DFT results

According to r²SCAN, SrMgPdAg [R3m] has a lattice parameter a of 4.627 Å, a lattice constant c of 15.93 Å, a density ρ of 5.502 g/cm³, an average nearest-neighbor distance ⟨dNN⟩ of 2.826 Å and a shortest interatomic distance of 2.695 Å. According to r²SCAN, Ni_Pd in PdPtCa2 [No. 225] (1 in every 8 substituted) has a lattice parameter a of 6.942 Å, an avg. dopant–NN distance (8 neighbors) of 2.987 Å and a lattice volume change on a per-atom basis of -0.486 %. At the r²SCAN level, Ge substituting for Ga in HfCoNiGa [F-43m] (1 in 8) shows a lattice parameter a of 6.044 Å, an avg. dopant–NN distance (8 neighbors) of 2.609 Å and a lattice volume change on a per-atom basis of 0.047 %. At the r²SCAN level, La2RhPtP2 [P3m1] shows a lattice parameter a of 4.172 Å and a lattice constant c of 8.327 Å. According to r²SCAN, GaAl5N5P [Cm] has a lattice parameter a of 11.87 Å, a lattice constant b of 3.239 Å and a lattice constant c of 7.718 Å. At the r²SCAN level, W_Ge in Hf2Ge [No. 140] (1 in every 8 substituted) shows a lattice parameter a of 6.585 Å, a lattice constant c of 5.365 Å, an avg. dopant–NN distance (10 neighbors) of 2.797 Å and a lattice volume change on a per-atom basis of 1.016 %. According to r²SCAN, MgZr3N [Pm-3m] has a lattice parameter a of 4.518 Å. At the r²SCAN level, Fe_Cu in Cu2NiBa [No. 166] (1 in every 16 substituted) shows a lattice parameter a of 4.178 Å, a lattice constant c of 16.40 Å, an avg. dopant–NN distance (6 neighbors) of 2.453 Å and a lattice volume change on a per-atom basis of 0.383 %. At the r²SCAN level, SrMgIn3 [I-4m2] shows a lattice parameter a of 4.701 Å, a lattice constant c of 12.64 Å, a density ρ of 5.424 g/cm³, an average nearest-neighbor distance ⟨dNN⟩ of 3.019 Å and a shortest interatomic distance of 2.809 Å. In experiments on it, a = 4.689, c = 12.629 Å (single crystal, single-crystal X-ray diffraction). According to HSE06, Pd_Nb in fergusonite NbYO4 (1 in every 8 substituted) has a lattice parameter a of 6.950 Å, a lattice constant b of 10.95 Å, a lattice constant c of 5.043 Å and a lattice volume change on a per-atom basis of -0.499 %. At the PBEsol level, V substituting for Mn (next to 4 Fe, 4 Mn and 4 Ni) in Mn3Fe3PtNi [P4mm] (1 in 12) (remark: doubtful) shows a lattice parameter a of 3.550 Å, a lattice constant c of 7.095 Å, an avg. dopant–NN distance (12 neighbors) of 2.505 Å and a lattice volume change on a per-atom basis of 0.319 %. At the r²SCAN level, ScTe [No. 194] shows a lattice parameter a of 4.131 Å, a lattice constant c of 13.75 Å, a density ρ of 5.640 g/cm³, an average nearest-neighbor distance ⟨dNN⟩ of 2.919 Å and a shortest interatomic distance of 2.898 Å. Measurements on it find a = 4.097, c = 13.602 Å (293 K, diffraction). Measurements on ScTe (hexagonal, P63/mmc) find a density of 5.65 g/cm³ (298 K). According to r²SCAN, Nb5Ta3C4 [No. 156] has a lattice parameter a of 3.125 Å and a lattice constant c of 19.87 Å. At the r²SCAN level, Pd2LaSbP [No. 67] shows a lattice parameter a of 6.386 Å, a lattice constant b of 6.397 Å and a lattice constant c of 10.05 Å. According to r²SCAN+D3(BJ), Al_Ga (site 3 of 7) in Ga7InTe3Se5 [No. 156] (1 in every 21 substituted) has a lattice parameter a of 3.910 Å, a lattice constant c of 33.11 Å, an avg. dopant–NN distance (4 neighbors) of 2.573 Å and a lattice volume change on a per-atom basis of 0.070 %. At the r²SCAN level, PbMgCs2P2 [No. 115] shows a lattice parameter a of 4.959 Å, a lattice constant c of 8.012 Å, a density ρ of 4.714 g/cm³, an average nearest-neighbor distance ⟨dNN⟩ of 3.142 Å and a mean separation ⟨d⟩ between phosphorus and its 4 closest neighbors of 2.815 Å. At the r²SCAN level, AlRu4TaTi2 [No. 160] shows a lattice parameter a of 4.342 Å and a lattice constant c of 21.32 Å. According to r²SCAN, Pt_V in bcc V (3.12% Pt-doped) has a lattice parameter a of 2.984 Å, an avg. dopant–NN distance (8 neighbors) of 2.633 Å and a lattice volume change on a per-atom basis of 0.072 %. At the r²SCAN level, N_O (next to 4 Mg and 2 Zn) in ZnMgO2 [No. 10] (1 in every 16 substituted) shows a lattice parameter a of 5.199 Å, a lattice constant b of 2.998 Å, a lattice constant c of 9.948 Å, an avg. dopant–NN distance (6 neighbors) of 2.113 Å and a lattice volume change on a per-atom basis of 0.488 %. At the PBEsol level, Ni6Pt5V [No. 71] shows a lattice parameter a of 3.735 Å, a lattice constant b of 7.137 Å, a lattice constant c of 11.29 Å, a density ρ of 15.21 g/cm³, an average nearest-neighbor distance ⟨dNN⟩ of 2.552 Å and a shortest interatomic distance of 2.509 Å. At the r²SCAN level, GaIn4P2Sb3 [No. 1] shows a lattice parameter a of 4.383 Å, a lattice constant b of 6.192 Å and a lattice constant c of 11.62 Å. At the r²SCAN level, BaSrZn2SiSn [No. 156] shows a lattice parameter a of 4.486 Å, a lattice constant c of 9.542 Å, a density ρ of 5.019 g/cm³, an average nearest-neighbor distance ⟨dNN⟩ of 2.874 Å and a shortest interatomic distance of 2.590 Å. At the r²SCAN level, Ag3K2RbSb2 [No. 166] shows a lattice parameter a of 6.206 Å and a lattice constant c of 22.90 Å. According to r²SCAN, SnMgLi2S4 [No. 7] has a lattice parameter a of 6.441 Å, a lattice constant b of 6.871 Å, a lattice constant c of 10.29 Å, a density ρ of 2.661 g/cm³, an average nearest-neighbor distance ⟨dNN⟩ of 2.411 Å and a lattice parameter β (conventional cell) of 128.6 degrees.